Computed values

With GGA-PBEsol, we obtain for Zr3SiO8 [Amm2] (remark: doubtful) a hole mass (harmonic mean over directions) of 2.442 m_e.
Calculations on HfZrPb2O6 [Pmm2] (-1% (001) biaxial strain) with GGA-PBEsol yield an energy relative to the unstrained cell of 2.320 meV/atom and a mean in-plane stress, positive in tension of -2.392 GPa.
Calculations on Ni8CoFe2Mn [Pmm2] with PET-OMat-S (machine-learned potential) (remark: without LO-TO splitting) yield a top optical phonon of 282 cm⁻¹.
Calculations on Ga2Sc2YN5 [Imm2] with r²SCAN+rVV10+SOC yield a hole mass (harmonic mean over directions) of 0.436 m_e.
Calculations on ZrSiC2 [P3m1] with HSEsol yield a theoretical band gap of 1.25 eV.
Calculations on hexagonal WN [P-6m2] (under uniaxial strain of +1% in the [1-100] direction) with GGA-PBEsol yield a density of states within about 0.2 eV of the Fermi level of 0.495 states/eV per atom, a mean Fermi velocity of 7.226 10⁵ m/s, an energy relative to the unstrained cell of 1.650 meV/atom and a uniaxial stress, positive in tension of 5.385 GPa.
Calculations on cubic TiSrO3 (under uniaxial strain of +1% in the [111] direction) with rigid-ion Morse (force field) (remark: without LO-TO splitting) yield a top optical phonon of 693 cm⁻¹. In experiments on unstrained TiSrO3 (cubic perovskite, Pm-3m), the highest zone-centre phonon is 546 cm⁻¹ (earlier experimental reports).
Calculations on KGeI3 [Pm-3m] with GGA-PBEsol yield a volume of 38.8 Å³ per atom.
Calculations on thiospinel V2CuS4 (under 1.5 GPa) with GGA-PBEsol yield a net moment of 0.38 μB per atom.
With LDA, we obtain for VMnC2 [P-6m2] a volume of 8.1 Å³ per atom.
Calculations on ordered Mg0.5Zn0.5F2 [Cmmm] with r²SCAN (remark: doubtful) yield a hole mass (harmonic mean over directions) of 2.958 m_e.
With LDA, we obtain for InPt2As [Pmn21] a density of states within about 0.2 eV of the Fermi level of 0.289 states/eV per atom.